DFT results

Within HSE, Cs₂CuNbSe₄ in No. 70 (on the r2SCAN+rVV10 structure) is found to have a calculated energy band gap of 2.55 eV. Within PBE0, ZnB12O14(OH)10 in P21/c is found to have a calculated energy band gap of 8.66 eV. rhombohedral AgTaO₃ in No. 161 was studied in PBE0, where its calculated energy band gap equals 4.29 eV. Within an optimally tuned hybrid with spin-orbit coupling, BaSnS₂ in No. 14 (on the r2SCAN+rVV10 structure) is found to have a calculated energy band gap of 2.74 eV. When it is measured, the band gap is 2.4 eV (monoclinic). Bi₂I₄O₁₃ in No. 19 was studied in revTPSS, where its calculated energy band gap equals 3.14 eV. Within r2SCAN0, Mn2ZnAs2 in P-3m1 (on the r2SCAN structure) is found to have a calculated energy band gap of 1.91 eV. Within HSE06+D3, Na₂SrGeS₄ in No. 161 is found to have a calculated energy band gap of 3.95 eV. Experiment gives Na2SrGeS4 (R3c) an optical gap of 3.8 eV (at an unstated temperature, from the absorption edge). K3CdB5O10 in P21/c (on the r2SCAN structure) was studied in r2SCANh, where its calculated energy band gap equals 5.38 eV.